Calculated properties

At the GGA-PBEsol level, rock-salt lanthanum monosulfide [No. 225] shows a volume per atom of 24.4 Å^3/atom. When it is measured, the volume is 25.08 Å³/atom (diffraction).
According to GGA-PBE, tetragonal Ca<sub>3</sub>LaPb<sub>8</sub> intermetallic [No. 115] has a volume per atom of 34.4 Å^3/atom.
At the optB88-vdW level, 2H-MoTe2 [P63/mmc] (+0.75% biaxial strain in the (0001) plane) shows a volume per atom of 26.8 Å^3/atom. In the lab, unstrained MoTe2 (P63/mmc) shows a volume of 24.96 Å³/atom (diffraction).
At the r²SCAN level, orthorhombic In<sub>3</sub>P<sub>2</sub>As [No. 25] (-1% biaxial strain in the (001) plane) shows a longest As bond length in the first coordination shell of 2.624 Å and a lattice strain Δd/d<sub>0</sub> of the (001) planes of 1.070 %.
At the GGA-PBEsol level, rhombohedral Bi<sub>2</sub>RuFeO<sub>6</sub> (bismuth ruthenium iron oxide) [No. 146] shows an a-axis lattice constant of 5.618 Å, a lattice constant c of 13.29 Å, a density of 9.200 g/cm³, a mean nearest-neighbor separation of 2.069 Å, a minimum first-shell distance around Ru of 2.020 Å and a longest Ru bond length in the first coordination shell of 2.025 Å.
At the GGA-PBE level, tetragonal SrPbZr<sub>2</sub>O<sub>6</sub> (strontium lead zirconium oxide) [No. 121] (-3% biaxial strain in the (001) plane) shows a calculated smallest valence-to-conduction band gap at the same k-point of 3.475 eV.
According to PBE+D3(BJ), WMoSSe3 [Pmn21] (-0.5% biaxial strain in the (010) plane) has a directionally averaged hole effective mass (harmonic mean) of 0.856 m0, a strain-induced change in total energy of 0.841 meV atom⁻¹ and an average in-plane stress (σ<sub>xx</sub> + σ<sub>yy</sub>)/2 (tensile > 0) of -1.234 GPa.
According to PET-OMat-S (machine-learned potential), In2Ga3Sb5 [R3m] (remark: without LO-TO splitting) has a maximum zone-center phonon frequency (no LO-TO splitting) of 203 cm^-1.
According to GGA-PBEsol, trigonal Sc<sub>2</sub>InN<sub>3</sub> (scandium indium nitride) [No. 164] (+1.2% shear strain between [0001] and [1-100]) (remark: doubtful) has a m<sub>e</sub>* of 0.34 m0.
At the MACE-MPA-0 (machine-learned potential) level, TaNbN2 [P-6m2] shows a C<sub>44</sub> of 124.2 GPa, a Poisson's ratio (Hill) of 0.311, a v<sub>L</sub> (polycrystal) of 7.444 km s⁻¹, an isotropic aggregate V<sub>S</sub> of 3.898 km s⁻¹ and a θ<sub>D</sub>^el of 585.2 K.
According to MACE-MPA-0 (machine-learned potential), monoclinic ScIn<sub>2</sub>AlO<sub>6</sub> (scandium indium aluminum oxide) [No. 8] (-0.5% uniaxial strain along [100]) has a volume per atom of 13.0 Å^3/atom.
At the GFN1-xTB (tight binding) level, ZrSSe [C2/m] (-0.75% uniaxial strain along [010]) (remark: doubtful: it relaxed to a cell whose proportions differ from the given one's by over 8%) shows a lowest zone-center optical phonon frequency (negative if imaginary) of 51.92 cm^-1.
At the GGA-PBE level, hexagonal niobium phosphide [No. 187] (+1.5% biaxial strain in the (0001) plane, other dimensions held) shows a DOS near E<sub>F</sub> (about ±0.2 eV) of 0.277 states/eV per atom, an average electron speed at the Fermi level of 3.105 10⁵ m/s, a strain-induced change in total energy of 8.197 meV atom⁻¹ and an average in-plane stress (σ<sub>xx</sub> + σ<sub>yy</sub>)/2 (tensile > 0) of 5.150 GPa.
According to PET-OMat-S (machine-learned potential), monoclinic BaSb<sub>2</sub> (barium antimonide) [No. 11] has a formation enthalpy of -0.71 eV atom⁻¹.
At the PET-MAD-S 1.6 (machine-learned potential) level, In2BAlN4 [Cm] (remark: without LO-TO splitting) shows a maximum zone-center phonon frequency (no LO-TO splitting) of 972 cm^-1.
At the TPSS level, Cd5S2Se2Te [I-4m2] (+0.75% biaxial strain in the (100) plane) shows a calculated smallest valence-to-conduction band gap at the same k-point of 0.647 eV.
At the MACE-MPA-0 (machine-learned potential) level, Sr2NbSnO6 [P4/mmm] (remark: without LO-TO splitting) shows a maximum zone-center phonon frequency (no LO-TO splitting) of 607 cm^-1.
According to DFT-LDA, zinc-blende GaN [F-43m] has an average high-frequency dielectric constant of 6.139, a directionally averaged long-wavelength refractive index of 2.478 and a linear birefringence (e-ray index minus o-ray index) of 0.000. In the lab, it shows an electronic permittivity of 5.35 (zinc blende, single crystal, 300 K) and a refractive index of 2.5 (zincblende, at 413 nm).
At the PET-OMat-S (machine-learned potential) level, W2MoSi6 [C222] shows a Hill-averaged shear modulus G<sub>H</sub> of 128.0 GPa, an E<sub>Hill</sub> of 318.6 GPa, a Poisson's ratio (Hill) of 0.244, a v<sub>L</sub> (polycrystal) of 6.636 km s⁻¹, an isotropic aggregate V<sub>S</sub> of 3.861 km s⁻¹ and a θ<sub>D</sub>^el of 534.5 K.
At the PET-OMat-S (machine-learned potential) level, LaAu3GaAl [P2/m] (remark: without LO-TO splitting) shows a maximum zone-center phonon frequency (no LO-TO splitting) of 291 cm^-1.
At the DFT-LDA level, hexagonal ZrMoTe<sub>4</sub> (zirconium molybdenum telluride) [No. 187] (+4.5% biaxial strain in the (0001) plane) shows a volume per atom of 28.4 Å^3/atom.
According to r²SCAN, orthorhombic Zr<sub>3</sub>SiO<sub>8</sub> [No. 38] (remark: doubtful) has a directionally averaged hole effective mass (harmonic mean) of 3.295 m0.
According to DFT-LDA, B2 AuCd has an incompressibility of 134 GPa.
According to MACE-MPA-0 (machine-learned potential), trigonal In<sub>2</sub>AlNAs<sub>2</sub> [No. 156] (remark: without LO-TO splitting) has a maximum zone-center phonon frequency (no LO-TO splitting) of 494 cm^-1.
At the MACE-MPA-0 (machine-learned potential) level, trigonal ordered CuAl<sub>0.5</sub>Ga<sub>0.5</sub>O<sub>2</sub> [No. 164] shows a C<sub>44</sub> of 35.17 GPa, a Poisson's ratio (Hill) of 0.314, a v<sub>L</sub> (polycrystal) of 6.562 km s⁻¹, an isotropic aggregate V<sub>S</sub> of 3.418 km s⁻¹ and a θ<sub>D</sub>^el of 514.1 K.
At the DFT-LDA level, L12 Pd3Fe [Pm-3m] shows a DOS near E<sub>F</sub> (about ±0.2 eV) of 0.996 states/eV per atom, an average electron speed at the Fermi level of 2.605 10⁵ m/s, a DOS spin polarization near E<sub>F</sub> of -50.19 % and a maximum site-projected spin moment of 3.067 μB. As measured, it has an ordered moment of 3.1 μB (Cu3Au type, for Fe, atomically ordered, neutron diffraction).
According to GGA-PBEsol, rhombohedral ordered Ge<sub>0.25</sub>Si<sub>0.75</sub> [No. 160] (-2.4% biaxial strain in the (0001) plane) (remark: doubtful: the gap is so narrow that the bands may be crossed or inverted) has a calculated smallest valence-to-conduction band gap at the same k-point of 1.340 eV.
At the GGA-PBEsol level, orthorhombic MnFe<sub>2</sub>Pt<sub>3</sub>Ni<sub>6</sub> intermetallic [No. 25] (+2.4% biaxial strain in the (100) plane) shows a longest Fe bond length in the first coordination shell of 2.637 Å and a lattice strain Δd/d<sub>0</sub> of the (100) planes of -2.811 %.
According to GGA-PBEsol, orthorhombic MnPtNi<sub>6</sub> intermetallic [No. 25] (on the lattice of MnCoNi6) has a calculated VBM–CBM gap of 0.00 eV.
At the HSE03 level, an atomically thin sheet of MnSb<sub>2</sub>F<sub>12</sub> (-0.75% uniaxial strain in its plane, at right angles to a shortest lattice vector) shows a magnetic moment per atom of 0.33 Bohr magnetons per atom.
According to PBE+D3(BJ), monoclinic Bi<sub>4</sub>Sb<sub>2</sub>Te<sub>9</sub> [No. 12] (-3% uniaxial strain along [010]) (remark: doubtful: the gap is so narrow that the bands may be crossed or inverted) has a calculated smallest valence-to-conduction band gap at the same k-point of 0.097 eV.
According to CHGNet 0.3.0 (machine-learned potential), L10 NiFe (+1% biaxial strain in the (001) plane) has a volume per atom of 11.3 Å^3/atom. Experimentally, unstrained NiFe (P4/mmm) has a volume of 11.49 Å³/atom (diffraction).